crystal; symmetry; theory; remark; energy of formation [eV per atom]; observed
SrAgAsO4; Cmcm; WC; -; -1.65; -
MgCdO2; Pmmn; DFT (LDA); doubtful: it includes the strain energy of another functional's geometry; -2.09; -
TiFeO3; Amm2; BLYP; doubtful: it includes the strain energy of another functional's geometry; -2.38; TiFeO3 (R-3): formation enthalpy = -1237 kJ/mol (298 K, Kubaschewski's thermochemical tables)
CsRbLi2Se2; P4mm; AM05; -; -1.16; -
InGaTe2; R3m; HSE06+D3(BJ); -; -0.37; -
InGa3P2Sb2; Pm; DFT-HSE06; -; -0.25; -
Cd3Al3Sb3SO2; Cm; DFT-PBEsol; -; -0.59; -
Ca2Rh3In; R-3m; r2SCAN+D3(BJ); -; -0.53; -
Ca2ScTaO6; Fm-3m; DFT (LDA); -; -3.47; -
H2InBr5; P1; rVV10; -; -0.69; -
Sc2SnSe4; C2/m; r2SCAN+SOC; -; -1.49; -
Zr5VC6; P-3m1; DFT-PBEsol; -; -0.81; -
Sc5N4; R-3m; rev-vdW-DF2; doubtful: it includes the strain energy of another functional's geometry; -1.92; -
Pb4CdS5; R-3m; PET-MAD-S 1.6 (machine-learned potential); -; -0.71; -
HfRh; Pmma; DFT-PBEsol; -; -0.82; HfRh (Pm-3m): formation enthalpy = -192 kJ/mol (give or take 0.023)
Ba2Cd3AuGe4; C222; DFT-HSE06; -; -0.43; -
Y2Sc2Sn2N; I4/mmm; AM05; doubtful: it includes the strain energy of another functional's geometry; -1.16; -
MgB2C2; I4/mcm; DFT-PBEsol; -; -0.02; -
Al2SeS; Pmn21; DFT-r2SCAN; -; -0.88; -
TaSb2; P4/nmm; TPSS; -; 0.18; -
Fe10SiGe; C2/m; DFT (LDA); doubtful: it includes the strain energy of another functional's geometry; -0.19; -
CaZrHf2O7; C2; DFT-PBEsol; -; -3.36; -
Ga4AlN2P3; R3m; DFT-HSE06; -; -0.33; -
LaHCl2; P63/mmc; r2SCAN+D3(BJ); -; -2.17; -
PdIrGe; P63mc; optB88-vdW; -; -0.15; -
Zn2SiO4; Cmmm; MACE-MPA-0 (machine-learned potential); -; -1.95; Zn2SiO4 (willemite, R-3): formation enthalpy = -1636.5 kJ/mol (298 K)
Cd2ZnSSe2; P3m1; DFT (LDA); doubtful: it includes the strain energy of another functional's geometry; -0.59; -
BeCu2GeTe4; I-42m; DFT-HSE06; -; -0.25; -
WV3C4; P-6m2; BEEF-vdW; -; -0.10; -
AgZnInS3; Cm; r2SCAN+D4; doubtful: it includes the strain energy of another functional's geometry; -0.73; -
Mo3B4; Immm; r2SCAN-L; -; -0.38; -
Zr2Co; I4/mcm; BEEF-vdW; -; -0.25; formation enthalpy = -79.3 kJ/mol (by direct synthesis calorimetry)